Computed values

In experiments on unstrained InTe (I4/mcm), the band gap is 0.22 eV (polycrystal, optical absorption). HSE06+D3(BJ) gives indium monotelluride (R-3m) (-0.8% biaxial strain in the (0001) plane) a calculated smallest direct gap of 1.089 eV.
r2SCAN0 gives Cd3HgSe4 (I-42m) a calculated smallest direct gap of 1.945 eV.
DD-r2SCANH gives Rb2Na2HgAs2 (R-3m) (on the lattice of K2Na2HgAs2) a calculated smallest direct gap of 2.042 eV.
HSE06 gives InAl3P3As (Pmm2) (on the lattice of GaAl3P3As) a calculated smallest direct gap of 2.144 eV.
LDA gives ScAlB2N4 (Pm) a calculated smallest direct gap of 2.080 eV.
r2SCAN+rVV10 gives half-Heusler TaFeSb a calculated smallest direct gap of 1.731 eV.
HSE06 predicts that InGaAl2N4 (R-3m) (-3% uniaxial strain along [0001], other dimensions held) has a calculated smallest direct gap of 3.964 eV.
DD-r2SCANH gives Na2CdSnO4 (I-4) a calculated smallest direct gap of 4.537 eV.
HSE06 gives K2H2SSe (Pm) a calculated smallest direct gap of 4.088 eV.
B3PW91 gives Hf2N2Se (P-3m1) a calculated smallest direct gap of 3.206 eV.
HSE06 predicts that MgCdZnO3 (P3m1) has a calculated smallest direct gap of 2.002 eV.
DD-r2SCANH gives CdGeN2 (I-42d) (-0.8% biaxial strain in the (001) plane) a calculated smallest direct gap of 2.189 eV.